{"compound": "ordered Zr0.25Ti0.75O2", "space_group": "Cm", "system": "neutral H_{i} defect, pure-element reservoirs, 36-atom supercell", "method": "AM05", "remark": "doubtful: it includes the strain energy of another functional's geometry", "ΔEf [eV]": 0.4}
{"compound": "wurtzite aluminum nitride(11-20) surface", "space_group": "P6_3mc", "system": "6.3 Å thick film", "method": "SCAN", "theoretical bandgap energy [eV]": 3.2, "experimental value": "bulk AlN (wurtzite, P63mc): band gap 6.2 eV (300 K, direct)"}
{"compound": "Ti3CN2", "space_group": "P-3m1", "system": "neutral Va_{Ti} defect (next to 6 N), pure-element reservoirs, 24-atom supercell", "method": "r2SCAN+D3(BJ)", "ΔEf [eV]": 4.4}
{"compound": "Pb2SSe", "space_group": "R-3m", "system": "(11-20) surface, 8.5 Å film", "method": "GGA-PBE", "theoretical bandgap energy [eV]": 1.2, "experimental value": "bulk PbS0.5Se0.5 (alloy, Fm-3m): band gap 0.33 eV (300 K)"}
{"compound": "cubic perovskite potassium bismuthate", "method": "r²SCAN", "remark": "doubtful", "average DOS within approximately ±0.4 eV of the Fermi level [states/eV per atom]": 0.223}
{"compound": "Mg4ZnO5", "space_group": "R-3m", "system": "Ag substituting for Mg (site 2 of 2), 1 in 16", "method": "PET-OMat-S (machine-learned potential)", "ΔE_sub [eV]": 6.3}
{"compound": "TaC", "space_group": "P63mc", "method": "GGA-PBEsol", "average DOS within approximately ±0.4 eV of the Fermi level [states/eV per atom]": 0.416}
{"compound": "Al2Cu", "system": "(110) film, about 12 Å thick, with In for the outermost Al", "method": "revPBE", "average DOS within approximately ±0.2 eV of the Fermi level [states/eV per atom]": 0.338}